Computed values

| crystal | space group | system | method | remark | result | measured |
|---|---|---|---|---|---|---|
| WZrCrN₃ | P3m1 | - | optB88-vdW | - | average volume per atom 10.3 A^3/atom | - |
| Ga3AlPAs3 | Amm2 | +1.5% biaxial strain in the (001) plane | LAK | - | strain energy 4.470 meV/atom; average in-plane normal stress (+ tensile, − compressive) 1.820 GPa | - |
| Sr₄S₃Se | Pm3̄m | - | EV93 | - | CBM effective mass 0.45 m_e | - |
| PtIrRuTi | Pmmm | - | MACE-MPA-0 (machine-learned potential) | - | GH 139.0 GPa; aggregate Young's modulus Y (VRH) 355.2 GPa; polycrystalline Poisson's ratio ν (Hill average) 0.277; longitudinal sound velocity vl (polycrystalline) 5.469 km/s; transverse wave speed cT in a polycrystalline solid 3.035 km/s; Debye temperature (elastic) 410.4 K | - |
| Co2RuSi2 | I4/mmm | +2% biaxial strain in the (001) plane, other dimensions held | DFT (LDA) | - | N(E) within ~0.2 eV of EF 1.311 states/eV per atom; spin polarization near EF -11.29 %; highest spin magnetic moment among all atomic sites 0.213 μ_B | - |
| rock-salt InP | Fm-3m | - | DFT-PBEsol | - | average volume per atom 20.3 A^3/atom | InP (F-43m): volume = 25.27 Å³/atom (diffraction) |
| CdMgLi₂N₂ | R3m | with the lattice vectors of Li₂MgZnN₂ | DFT-PBEsol | without LO-TO splitting | maximum zone-center phonon frequency (no LO-TO splitting) 626 cm-1 | - |
| Al₂PAs | Pmc2₁ | - | GFN1-xTB (tight binding) | - | average volume per atom 21.4 A^3/atom | - |